Simulation summary

Measurements on ZrO2 (P42/nmc) find a static permittivity of 26 (tetragonal, ceramic, 298 K, at 100 kHz). At the r2SCAN+D3(BJ) level, tetragonal zirconia shows a static dielectric constant of 48.8.
According to GGA-PBEsol, RuPdO$_{2}$ (space group R$\bar{3}$m) has a lowest optical phonon at the zone centre (negative if imaginary) of 123.4 cm⁻¹.
At the r2SCAN meta-GGA level, NaLi$_{2}$N$_{9}$ (space group C2/m) (remark: doubtful) shows a hole mass (harmonic mean over directions) of 2.052 m_e.
At the GGA-PBEsol level, PbAg$_{2}$Se$_{2}$ (space group I4/mmm) shows a bulk modulus of 68 GPa.
At the r2SCAN meta-GGA level, K$_{3}$H$_{2}$F (space group Immm) (P = 4.5 GPa) shows a volume of 17.8 Å³/atom.
According to r2SCAN+rVV10, Cd$_{2}$HgSSe$_{2}$ (space group P1) (remark: doubtful: it includes the strain energy of another functional's geometry) has an energy of mixing from Cd3SSe2 and Hg3SSe2 in the Cc structure of 1.361 meV/atom.
According to r2SCAN meta-GGA, Na2HgSnSSe3 (space group Cm, No. 8) (remark: doubtful) has a hole mass (harmonic mean over directions) of 1.481 m_e.
At the GGA-PBEsol level, MnP-type nickel monosilicide (space group Pnma) shows an electron-phonon coupling constant λ of 0.203 and an electrons' mean free path at 300 K of 15.67 nm.
According to GGA-PBEsol, Sr$_{2}$Ca$_{2}$Cd$_{2}$As$_{2}$SbP (space group Cm) has a volume of 26.6 Å³/atom.
Experiment gives CdO (Fm-3m) a smallest direct gap of 2.28 eV (100 K, thermoreflectance). At the PBE0 level, CdO (space group P3m1) shows a calculated smallest direct gap of 1.659 eV.
At the MACE-MPA-0 (machine-learned potential) level, LaHf$_{2}$Zn$_{3}$In$_{6}$ (space group C2/m) shows a formation energy of -0.19 eV/atom.
According to HSE06 hybrid DFT, Sc$_{4}$As$_{3}$Te (space group Cmmm) has a formation energy of -1.56 eV/atom.